CaCdSn (space group P-62m) by r²SCAN -> E_f -0.58 eV per atom
ThP2 (space group Pnma) by r²SCAN -> E_f -1.24 eV per atom
PbAl2Te4 (space group I422) by r2SCAN+rVV10 -> E_f -0.49 eV per atom
NbGa2Al (space group I4/mmm) by r²SCAN -> E_f -0.37 eV per atom
Sb4O5 (space group P3m1) by r²SCAN -> E_f -1.26 eV per atom
(BF3)2(PF3) (space group P3m1) by r2SCAN+rVV10 -> E_f -2.80 eV per atom
NaAlGeO4 (space group P6_3) by r2SCAN+rVV10 -> E_f -2.44 eV per atom
ThBeBH (space group P3m1) by r²SCAN -> E_f -0.36 eV per atom
Bi2PoSe2 (space group R-3m) by r2SCAN+rVV10 -> E_f -0.28 eV per atom
Na32PdO15 (space group Im-3m) by r²SCAN -> E_f -1.24 eV per atom
MgRu2Al2 (space group I4/mmm) by r²SCAN -> E_f -0.45 eV per atom
α-CuAlCl4 by r2SCAN+D4 -> E_f -1.43 eV per atom
BaIrIn5 (space group P4/mmm) by r²SCAN -> E_f -0.37 eV per atom
Co2ZnB2 (space group Cmmm) by r2SCAN+rVV10 -> E_f -0.15 eV per atom
rock-salt AgF (space group Fm-3m) by r²SCAN -> E_f -1.14 eV per atom [lab value: formation enthalpy -205 kJ/mol (at 298 K, from a thermochemical table)]
Zr2SnB2 (space group R-3m) by r²SCAN -> E_f -0.80 eV per atom
OsGa2Sn (space group P42/mnm) by PBEsol -> E_f 0.00 eV per atom
L11 PtCu by r2SCAN+rVV10 -> E_f -0.18 eV per atom
HgF2 (space group P4/nmm) by r2SCAN+D4 -> E_f -1.61 eV per atom [lab value: HgF2 (cubic, Fm-3m): formation enthalpy -422.6 kJ/mol (298 K)]
PbGeTeO6 (space group P312) by r²SCAN -> E_f -1.44 eV per atom
SrCaPd2H4 (space group P4mm) by r²SCAN -> E_f -0.60 eV per atom
TiWC2 (space group P63/mmc) by r²SCAN -> E_f -0.60 eV per atom
KSrSb (space group P4/nmm) by r²SCAN -> E_f -0.92 eV per atom
ordered Rb1.5Li1.5As (space group R-3m) by r2SCAN+rVV10 -> E_f -0.61 eV per atom